Computed values

Calculations on BaSe4Zr2 (P21/m) with r2SCAN+rVV10 yield a formation energy of -1.80 eV/atom.
With r2SCAN, we obtain for Cu4La3O2P4 (I4/mmm) a formation energy of -1.57 eV/atom.
Calculations on C4CdMgN4S4 (I-4) with r2SCAN yield a formation energy of -0.15 eV/atom.
Calculations on B4P3TiV4 (P-6m2) with r2SCAN+rVV10 yield a formation energy of -0.95 eV/atom.
Calculations on CsSb2Zn (P21/c) with r2SCAN yield a formation energy of -0.37 eV/atom.
With r2SCAN, we obtain for BaNiF6 (R-3) a formation energy of -2.78 eV/atom.
With r2SCAN, we obtain for α-B6O a formation energy of -0.75 eV/atom.
Calculations on AsH2LaNi (P-6m2) with r2SCAN yield a formation energy of -0.79 eV/atom.
With PBE, we obtain for CsCl-type LuPd (Pm-3m) a formation energy of -0.91 eV/atom.
Calculations on CLiNS (Pmmn) with r2SCAN+rVV10 yield a formation energy of -0.41 eV/atom.
Calculations on CdF3Na (R-3) with r2SCAN yield a formation energy of -2.65 eV/atom.
Calculations on AsGaTeZn (Cc) with r2SCAN+rVV10 yield a formation energy of -0.43 eV/atom.
With HSE06, we obtain for AgCl5PdRb2 (P4/mmm) a formation energy of -1.32 eV/atom.
Calculations on BiO8SmV2 (I4132) with r2SCAN yield a formation energy of -2.58 eV/atom.
Calculations on Br2INaSn (Cc) with r2SCAN+rVV10 yield a formation energy of -1.07 eV/atom.
Calculations on CdNaSb (Pnma) with HSE06+D3 yield a formation energy of -0.41 eV/atom.
With r2SCAN, we obtain for Fe2P-type Pt2Ge (P-62m) a formation energy of -0.36 eV/atom.
With r2SCAN, we obtain for O2Te (P3121) a formation energy of -1.05 eV/atom. Experiment gives O2Te (P41212) a formation enthalpy of -77.3 kcal/mol (298 K).
Calculations on Cs2LiAsO4 (Cmc21) with HSE06 yield a formation energy of -1.81 eV/atom.
Calculations on Cs2RbGaF6 (Fm-3m) with r2SCAN yield a formation energy of -3.07 eV/atom.
With r2SCAN, we obtain for CdN3O6Rb (C2) a formation energy of -0.65 eV/atom.
Calculations on Li2RuSi3 (P63/mmc) with r2SCAN yield a formation energy of -0.34 eV/atom.
With r2SCAN, we obtain for BaAg3Sb2 (C2/m) a formation energy of -0.40 eV/atom.
With HSE06, we obtain for monoclinic Cu2GeS3 (Cc) (non-spin-polarized) a formation energy of -0.43 eV/atom. In experiments on Cu2GeS3 (Cc), the formation enthalpy is -213.7 kJ/mol (298 K, EMF with Cu4RbCl3I2 solid electrolyte).